First-principles data

formula	space group	case	experiment	method	remark	result
Li4Si2Se3S3	P1	-	-	PBEsol	-	longitudinal sound speed in the polycrystalline material 4.363 km s⁻¹; transverse acoustic velocity vT in polycrystalline form 2.186 km s⁻¹; ΘD (elastic) 265.3 K
Sc3Pd2In3	P-62m	-	-	PET-MAD-S 1.6 (machine-learned potential)	without LO-TO splitting	maximum zone-center phonon frequency (no LO-TO splitting) 226 1/cm
SrMg2Ir4Si4	I-42m	V_Mg^0 defect, supercell of 33 atoms	-	rev-vdW-DF2	-	N(E) within ~0.4 eV of EF 0.391 states/eV per atom
ordered In0.5Al0.5S	I4/mcm	Al_i^0 defect, supercell of 32 atoms	-	HSE06	-	N(E) within ~0.4 eV of EF 0.079 states/eV per atom
Co3PtNi2	-	thin (001)-oriented layer, thickness ≈ 10 Å, Ru substituted for the outermost Co	-	rev-vdW-DF2	doubtful	N(E) within ~0.2 eV of EF 1.550 states/eV per atom
MgVO3	Cmcm	Nb substituting for V, 1 in 8	-	HSE06	doubtful	calculated largest spacing between adjacent energy levels near the Fermi level 2.098 eV
Au2SnSb	R-3m	-	-	PBEsol	-	ΘD (elastic) 142.9 K
NbRuPt2	P4/mmm	-	-	PBEsol	-	N(E) within ~0.4 eV of EF 0.574 states/eV per atom
La3YGa4	P4/mmm	C_i^0 defect, supercell of 32 atoms	-	SOGGA	-	N(E) within ~0.4 eV of EF 0.639 states/eV per atom
Ag2GeS3	Cmc21	Se_S defect (next to 1 Ge), 1 of 24 replaced	-	HSE06	doubtful: it includes the strain energy of another functional's geometry	ΔE_sub 0.12 eV
Rb2Al2Se3S	Pm	-	-	AK13	-	calculated bandgap 4.95 eV
YAsTe	Pnma	Sb substituting for Te, 1 in 8	-	PET-OMAD-S+D3(BJ) (machine-learned potential)	-	ΔE_sub 1.39 eV
FeP4 (iron tetraphosphide)	C2221	(010) surface plane, slab thickness = 10.1 Å	-	HSE06	-	electron affinity (EA) 3.72 eV
HMnCl3	P-1	V_Cl^0 defect (site 2 of 3), supercell of 30 atoms	-	rVV10	not the ground state	total magnetization of the cell 29 μ_B
UPd2Al3	P6/mmm	-	ordered moment 0.85 μB (hexagonal, for U)	BEEF-vdW	not the ground state	N(E) within ~0.4 eV of EF 0.940 states/eV per atom; electron spin polarization in an energy window around EF 54.89 %; highest spin magnetic moment among all atomic sites 2.284 μ_B
Pd15AuSn4	P4/mmm	Pd_Sn^0 defect (site 2 of 2), supercell of 40 atoms	-	r2SCAN	-	average outward breathing displacement of the defect's nearest neighbours -0.007 Å; displacement d_max of the most displaced host atom 0.059 Å
VCoGe	Pnma	(010) surface plane, slab thickness = 3.6 Å	-	PBEsol+DMFT	-	calculated bandgap 0.00 eV
KAuCl2	C2/m	(100) surface plane, slab thickness = 16.3 Å	-	LDA	doubtful: it includes the strain energy of another functional's geometry	specific surface energy 0.11 J m⁻²
Pt12AuSb3	P4/mmm	Zn substituting for Pt (site 1 of 5), 1 in 24	-	r2SCAN	-	lattice parameter along the a axis 4.027 Å; lattice parameter c 16.21 Å; mean distance between the dopant and its 12 nearest neighbours 2.828 Å; per-atom volume change ΔV/V0 -0.283 %
BaSrMn2O5	P4/mmm	Ti_Mn defect, 1 of 8 replaced	-	N12	not the ground state; doubtful: it includes the strain energy of another functional's geometry	ΔE_sub -4.03 eV
LaInAl	P-6m2	-	-	PET-OMat-S (machine-learned potential)	-	bulk modulus B 53 GPa
CeNiB4	I4/mmm	V_Ce^0 defect (21-fold site), pure-element reservoirs, 24-atom supercell	-	r2SCAN	-	ΔEf 5.00 eV
Y2Sc4O9	Cm	Ti_Sc defect (site 3 of 4), 1 of 8 replaced	-	HSE06	-	lattice parameter along the a axis 13.45 Å; b 3.283 Å; lattice parameter c 8.156 Å; mean distance between the dopant and its 6 nearest neighbours 2.100 Å; per-atom volume change ΔV/V0 -0.689 %
PdSnSe3	C2/m	V_Sn^0 defect, supercell of 30 atoms	-	HSE06	-	highest spin magnetic moment among all atomic sites 0.444 μ_B
Mg2CoAl3	P63/mmc	Mg_Co^0 defect, pure-element reservoirs, 36-atom supercell	-	HSE06	doubtful: it includes the strain energy of another functional's geometry	ΔEf 0.81 eV
Fe2Co2Ge	R-3m	(0001) surface, 12.4 Å film	-	LDA	-	magnetization M 1.54 μB/atom
Cd5SSe2Te2	Cm	(010) surface plane, slab thickness = 8.8 Å	-	HSE06	-	specific surface energy 0.26 J m⁻²
CsLiMgS2	C2/m	P_S defect (5-fold site), 1 of 12 replaced	-	HSE06	doubtful: it includes the strain energy of another functional's geometry	ΔE_sub 3.28 eV
PtNi6Zn2	C2/m	(100) surface, 7.6 Å film	-	vdW-DF	-	calculated bandgap 0.00 eV
Ba2Cu2CoO2S2	I4/mmm	-	-	r2SCAN	doubtful: the cells may be in different spin or electronic states, so their differences needn't come from the stated change	N(E) within ~0.4 eV of EF 0.127 states/eV per atom; electron spin polarization in an energy window around EF -63.20 %
YAgSe2	P-3m1	-	-	HISS	-	calculated bandgap 2.38 eV
L12 TaIr3	Pm-3m	Rh_Ir defect, 1 of 24 replaced	-	MS-PBEl	-	N(E) within ~0.4 eV of EF 0.397 states/eV per atom